## KMgBiBr6 in P312, no. 149
PET-OMat-S (machine-learned potential) results
remark: without LO-TO splitting
highest Γ-point phonon frequency: 224 cm⁻¹

## AgBa2ReO6 in Fm-3m, no. 225
DSH results
calculated electronic band gap: 2.95 eV

## TaNiAs in P63/mmc, no. 194
HSE12s results
calculated electronic band gap: 0.00 eV

## Mg5CdZn2O8 in P4/mmm, no. 123
HSE06 results
calculated direct band gap: 4.217 eV

## Ni5SbTe2 in I4/mmm, no. 139
rVV10 results
mean atomic volume: 17.8 Å³ per atom

## Y2Zr2PbSb in Imma, no. 74
r2SCAN results
mean atomic volume: 26.2 Å³ per atom

## AgSn2 in R-3m, no. 166
LDA results
N(E) within ~0.2 eV of EF: 0.440 states/eV per atom
mean Fermi speed: 10.05 10⁵ m/s

## ZrAu5Sb in P4/mmm, no. 123
LDA+SOC results
N(E) within ~0.2 eV of EF: 0.546 states/eV per atom

## pyrite-type SiN2, +2% strain along [111], no Poisson relaxation
N12 results
lowest zone-center optical phonon frequency (negative if imaginary): 410.3 cm⁻¹
⟨ε∞⟩: 5.466
n_avg (long-wavelength limit, mean over directions): 2.338
optical anisotropy Δn (ne − no): 0.028

## MgLu2RhO6 in R-3, no. 148
PBEsol+SOC results
net magnetization: 0.07 Bohr magnetons per atom

## BeHgCdSe3 in Imm2, no. 44
PBEsol results
polycrystalline transverse sound velocity: 1.785 km/s
Debye temperature from elastic wave velocities: 206.7 K

## Cd3ZnTe4 in Amm2, no. 38, +1.5% uniaxial deformation along [100]
HSE06 results
calculated electronic band gap: 1.53 eV

## Li2RaSnSe4 in I-42m, no. 121
r2SCAN results
conduction-band effective mass: 0.49 m_e

## BeAg2GeTe3Se in P1, +1.5% biaxial strain in the (001) plane
PBEsol results
mean atomic volume: 26.6 Å³ per atom

## ZrTaAs2 in P-6m2, no. 187
MS-PBEl results
N(E) within ~0.2 eV of EF: 0.501 states/eV per atom

## In4NP2As in P3m1, no. 156
TM results
E_form: 0.01 eV per atom

## CrAs2 in P63/mmc, no. 194
r2SCAN results
remark: without LO-TO splitting
highest Γ-point phonon frequency: 398 cm⁻¹

## OsSi4Sb4 in P1, no. 1
PBEsol results
E_form: 0.06 eV per atom

## KZnAs in P-6m2
PBEsol results
mean atomic volume: 25.8 Å³ per atom
observed: KZnAs (P63/mmc): volume 26.43 Å³/atom (diffraction)

## B11 TiCu, under biaxial strain of +1.5% in the (110) plane
PBEsol results
mean atomic volume: 14.1 Å³ per atom
observed: unstrained TiCu (P4/nmm): volume 14.22 Å³/atom (diffraction)

## CsMgAs in P4/nmm, no. 129
PBEsol results
Debye temperature from elastic wave velocities: 208.0 K

## K2MoO2S2 in C2/c
MS0 results
remark: doubtful: it includes the strain energy of another functional's geometry
E_form: -1.64 eV per atom

## SrPbS2 in P4/mmm
PBEsol results
conduction-band effective mass: 0.15 m_e

## CaMg5Sb4 in P-3m1
r2SCAN results
E_form: -0.68 eV per atom

## Mn2B in I4/mcm, no. 140, under biaxial strain of -1% in the (100) plane
r2SCAN results
remark: without LO-TO splitting
highest Γ-point phonon frequency: 653 cm⁻¹

## Tl2Ga2SSe3 in R3m
r2SCAN+D3(BJ) results
conduction-band effective mass: 0.09 m_e

## GeSi9C2 in Pmm2, no. 25, +1.6% uniaxial deformation along [100]
GFN1-xTB (tight binding) results
calculated direct band gap: 0.530 eV

## SnGe3Si6 in I-4m2, no. 119, -3% uniaxial deformation along [110]
LAK results
calculated direct band gap: 0.733 eV

## VCoGe in P63/mmc, -2.4% biaxial strain in the (0001) plane
HSE06 results
remark: without LO-TO splitting
highest Γ-point phonon frequency: 342 cm⁻¹

## Sr2WO5 in C2/c, +2.4% biaxial strain in the (001) plane
r2SCAN results
mean atomic volume: 15.2 Å³ per atom

## BS in Fmm2, no. 42
rVV10 results
lowest zone-center optical phonon frequency (negative if imaginary): 193.2 cm⁻¹

## Zn4SSeTe2 in I-42m, no. 121
r2SCAN+D3(BJ)-ATM results
mean atomic volume: 24.4 Å³ per atom